At the HSE06 hybrid DFT level, Ca3(SeO4)(TeO3)2 (P2_1) shows an electronic part of the relative permittivity (ε_el) of 3.05, a refractive index (RI) of 1.75, a birefringence of 0.078, a R (below E_g) of 0.074 and an electronic contribution to the polarizability of 24.2 Å³ per formula unit. According to HSE06 hybrid DFT, HfZr2S6 (C2/m) has an electronic part of the relative permittivity (ε_el) of 7.20, a refractive index (RI) of 2.68, a birefringence of 0.736, a R (below E_g) of 0.209 and an electronic contribution to the polarizability of 32.9 Å³ per formula unit. At the r2SCAN meta-GGA level, Ba4Bi2O9 (P-1) shows an electronic part of the relative permittivity (ε_el) of 4.64, an ionic part of the relative permittivity of 17.1, a refractive index (RI) of 2.15, a birefringence of 0.048, a R (below E_g) of 0.134 and an electronic contribution to the polarizability of 34.4 Å³ per formula unit. At the HSE06 hybrid DFT level, ZnGaON (Pca2_1) shows an electronic part of the relative permittivity (ε_el) of 4.44, a refractive index (RI) of 2.11, a birefringence of 0.057, a R (below E_g) of 0.127 and an electronic contribution to the polarizability of 5.91 Å³ per formula unit. According to HSE06 hybrid DFT, CsAgUS3 (Cmcm) has an electronic part of the relative permittivity (ε_el) of 5.28, a refractive index (RI) of 2.30, a birefringence of 0.452, a R (below E_g) of 0.155 and an electronic contribution to the polarizability of 22.9 Å³ per formula unit. When NaSi3BO8 (P-1) is measured, the refractive index is 1.554 (at 589 nm, least principal value, immersion on a universal stage in white light). At the HSE06 hybrid DFT level, reedmergnerite (NaSi3BO8) shows an electronic part of the relative permittivity (ε_el) of 2.41, a refractive index (RI) of 1.55, a birefringence of 0.014, a R (below E_g) of 0.047 and an electronic contribution to the polarizability of 11.2 Å³ per formula unit. At the r2SCAN meta-GGA level, CsK2Ho(PO4)2 (P-3m1) shows an electronic part of the relative permittivity (ε_el) of 2.69, an ionic part of the relative permittivity of 5.76, a refractive index (RI) of 1.64, a birefringence of 0.019, a R (below E_g) of 0.059 and an electronic contribution to the polarizability of 18.9 Å³ per formula unit. In the lab, DyTaO4 (M'-type fergusonite, P2/a, P2/c) shows an electronic permittivity of 4.66 (ceramic, 300 K, infrared reflectivity fit). At the HSE06 hybrid DFT level, DyTaO4 (C2/c) shows an electronic part of the relative permittivity (ε_el) of 4.10, a refractive index (RI) of 2.03, a birefringence of 0.109, a R (below E_g) of 0.115 and an electronic contribution to the polarizability of 8.90 Å³ per formula unit. Experimentally, MgTa2O6 (P42/mnm) has a refractive index of 2.18 (along c, direct focusing in a polarizing microscope). At the r2SCAN meta-GGA level, MgTa2O6 (P321) shows an electronic part of the relative permittivity (ε_el) of 4.79, an ionic part of the relative permittivity of 29.3, a refractive index (RI) of 2.19, a birefringence of 0.125, a R (below E_g) of 0.139 and an electronic contribution to the polarizability of 13.2 Å³ per formula unit. According to r²SCAN and r²SCAN+rVV10, K4CdBr6 (R-3c) has an electronic part of the relative permittivity (ε_el) of 2.87, an ionic part of the relative permittivity of 3.37, a refractive index (RI) of 1.70, a birefringence of 0.005, a R (below E_g) of 0.067 and an electronic contribution to the polarizability of 32.6 Å³ per formula unit. At the HSE06 hybrid DFT level, C18H6Mg3O12 (R-3) shows an electronic part of the relative permittivity (ε_el) of 3.00, a refractive index (RI) of 1.73, a birefringence of 0.350, a R (below E_g) of 0.072 and an electronic contribution to the polarizability of 35.5 Å³ per formula unit. Experimentally, CrF3 (R-3c) has a refractive index of 1.582 (at 589 nm, along c). According to PBEsol+U, CrF3 (R-3c) has an electronic part of the relative permittivity (ε_el) of 2.94, an ionic part of the relative permittivity of 2.91, a refractive index (RI) of 1.72, a birefringence of 0.039, a R (below E_g) of 0.069 and an electronic contribution to the polarizability of 4.42 Å³ per formula unit.